Simulation summary

Ca4Ni in #221
functional: LAK
density of states within about 0.2 eV of the Fermi energy: 0.670 states/eV per atom

Tl2MnSnSe4 in #121, cell parameters taken from Tl2MnSnTe4
functional: HSE
magnetization M: 0.00 μB/atom

V2Sn in #139, -2% isotropic strain within the (100) plane
functional: PBEsol+DMFT
largest screened d-shell local moment in the paramagnetic phase: 0.192 μ_B
highest instantaneous on-site magnetic moment of the d electrons: 1.922 μ_B
m*/m_band: 1.335

Mg2CdHgZn2Te6 in #3
functional: LAK
remark: doubtful: it includes the strain energy of another functional's geometry
MgCdZnTe3–MgHgZnTe3 mixing energy (P2 endmembers as reference): -0.169 meV/atom

YPtAuAg in #119, -0.5% [001] uniaxial strain
functional: HSE
calculated band-gap energy: 0.00 eV

CrMoAu10 in #12
functional: r²SCAN
mean atomic volume: 17.3 Å³/atom

Na2Ni3Se4 in #69
functional: GGA-PBEsol
ΔH_f: -0.52 eV per atom

K2CdSnS3Se in #8
functional: HSE
frequency of the lowest Γ-point optical mode (negative values denote imaginary frequencies): 55.73 cm^-1

RbKAgAs in #11
functional: r²SCAN
remark: doubtful
harmonic average of the effective mass of holes over crystal directions: 2.726 m₀

Ca4AuCu in #97, +2% isotropic strain within the (001) plane
functional: SevenNet-0 (machine-learned potential)
mean atomic volume: 29.7 Å³/atom

K2AlGaSe4 in #82
functional: PET-OMAD-S (machine-learned potential)
mean atomic volume: 28.2 Å³/atom

NaLiV2S4 in #164
functional: HSE
frequency of the lowest Γ-point optical mode (negative values denote imaginary frequencies): 67.50 cm^-1

YAgSi in P63mc
functional: GGA-PBEsol
remark: without LO-TO splitting
highest optical phonon frequency at Γ: 295 cm^-1

BaPbCdO2Cl2 in #8
functional: SCAN+rVV10
harmonic average of the effective mass of holes over crystal directions: 2.055 m₀

Ag2BaSrSb2 in P-4m2
functional: r²SCAN
harmonic average of the effective mass of holes over crystal directions: 0.320 m₀

HfZrS2Te2 in Cm, +2% biaxial strain in the (100) plane, other dimensions held
functional: rVV10
strain energy: 7.017 meV/atom
mean biaxial stress (tension positive): 1.988 GPa

InAl2NSb2 in #44
functional: r²SCAN
calculated band-gap energy: 0.00 eV

HfZrCu2 in P4mm
functional: PET-OMAD-S (machine-learned potential)
remark: without LO-TO splitting
highest optical phonon frequency at Γ: 203 cm^-1

LaCu2SnGe in #107
functional: r²SCAN
crystal density: 7.638 g cm⁻³
mean distance to the closest neighbouring atom: 2.645 Å
cell length a: 4.341 Å
cell parameter along the c axis: 10.55 Å
⟨d⟩ from the Cu site to its 4 NNs: 2.522 Å

Heusler TiFe2Ga
functional: PET-OMat-S (machine-learned potential)
mean atomic volume: 12.4 Å³/atom
lab value: volume = 12.54 Å³/atom (diffraction)

In3GaTe2SeS in #8, [001]–[010] shear strain: +2.25%
functional: DD-RSH-CAM
calculated band-gap energy: 1.49 eV

Ta2TiN3 in Cm
functional: HSE
density of states within about 0.2 eV of the Fermi energy: 0.466 states/eV per atom

Ba2MnZn2As2O2 in #139, +0.5% isotropic strain within the (001) plane
functional: HSE
calculated band-gap energy: 0.00 eV

Mg2CdZnTe2Se2 in #25
functional: GGA-PBEsol
ΔH_f: -0.73 eV per atom

Sc2Cd in Cmcm, on the lattice of Sc2Zn
functional: r²SCAN
density of states within about 0.2 eV of the Fermi energy: 1.046 states/eV per atom

CsNa2CuO2 in #139
functional: GAM
K_0: 34 GPa

Sc2S3 (scandium(III) sulfide) in #164
functional: r2SCAN+D3(BJ)
cell length a: 3.712 Å
cell parameter along the c axis: 8.949 Å
crystal density: 2.893 g cm⁻³
mean distance to the closest neighbouring atom: 2.517 Å
average distance d_avg from Sc to the 6 nearest atoms: 2.597 Å
lab value: Sc2S3 (Fddd): density = 2.91 g/cm³

FeBiTe in #14
functional: PET-OMat-S (machine-learned potential)
remark: doubtful: the cells may differ in a second way, such as a distortion that only some of them made, so their differences needn't come from the stated change
frequency of the lowest Γ-point optical mode (negative values denote imaginary frequencies): 58.83 cm^-1

MgCdZn2S4 in #38
functional: MACE-MPA-0 (machine-learned potential)
mean atomic volume: 22.3 Å³/atom

ZrZn2Si in #123
functional: HSE
frequency of the lowest Γ-point optical mode (negative values denote imaginary frequencies): 126.1 cm^-1

Ag2Cd2In2TeSe5 in #1
functional: HSE
calculated band-gap energy: 0.76 eV

scheelite SrWO4 in I41/a
functional: HISS
calculated band-gap energy: 6.86 eV